PBEsol+D3(BJ) gives famatinite Ga3AlAs4 a m_h* (harmonic average over directions) of 0.135 m0.
GLLB-SC predicts that CaCP2 (space group R-3m) has a m_h* (harmonic average over directions) of 0.347 m0.
DFT (PBEsol) predicts that GaAlSb2 (space group P-4m2) (ε_biax = +1.2% in the (001) plane) has a m_h* (harmonic average over directions) of 0.079 m0, a modulus of rigidity (Hill average) of 29.91 GPa, an E_VRH of 74.88 GPa, a C11 of 94.22 GPa and a C12 of 20.04 GPa.
rSCAN gives HfSiC2 (space group R3m) (uniaxial [0001] strain of +2%) (remark: doubtful) a m_h* (harmonic average over directions) of 1.142 m0.
DFT (LDA) gives Ge2STe (space group R3m) a m_h* (harmonic average over directions) of 0.225 m0.
DFT (r2SCAN) gives Al4PAs3 (space group R3m) a m_h* (harmonic average over directions) of 0.304 m0.
DFT (r2SCAN) gives wurtzite BN (under 10 GPa pressure) a m_h* (harmonic average over directions) of 0.667 m0.
DFT (r2SCAN) gives NaSbF6 (space group Fm-3m) (at 3 GPa) (remark: doubtful) a m_h* (harmonic average over directions) of 4.029 m0.
DFT (PBEsol) predicts that Na4MgZn3As4 (space group I-42m) has a m_h* (harmonic average over directions) of 0.143 m0, a modulus of rigidity (Hill average) of 23.89 GPa, an E_VRH of 60.02 GPa, a highest Gamma-point phonon wavenumber of the calculated cell of 294.0 cm⁻¹, a NaMgAs–NaZnAs mixing energy (P4/nmm endmembers as reference) of -1.745 meV atom⁻¹ and a VRH Poisson's ratio of 0.256.
DFT (PBEsol) gives defect chalcopyrite CdGa2S4 (space group I-4) a m_h* (harmonic average over directions) of 0.471 m0, a modulus of rigidity (Hill average) of 22.82 GPa, an E_VRH of 57.79 GPa, a C11 of 60.17 GPa and a C12 of 27.13 GPa. When it is measured, the hole mass is 0.59 m_e (single crystal, 10 K, analysis of measured exciton spectra).
PW91 gives AgScS2 (space group R-3m) a m_h* (harmonic average over directions) of 0.319 m0.
DFT (PBE) gives perovskite KMgF3 (space group Pm-3m) (at 3 GPa) (remark: doubtful) a m_h* (harmonic average over directions) of 2.580 m0.
LAK gives wurtzite AlP (space group P63mc) a m_h* (harmonic average over directions) of 0.478 m0.
RPBE gives Cu2O (space group Pn-3m) (ε_biax = +0.5% in the (001) plane) a m_h* (harmonic average over directions) of 0.364 m0. In the lab, unstrained Cu2O (Pn-3m) shows a hole mass of 0.7 m_e.
DFT (LDA) predicts that cristobalite-type BPO4 (space group I-4) (ε_biax = +1.5% in the (001) plane) (remark: doubtful) has a m_h* (harmonic average over directions) of 2.371 m0.
MS2 predicts that Na4H3I (space group Pm-3m) has a m_h* (harmonic average over directions) of 1.391 m0.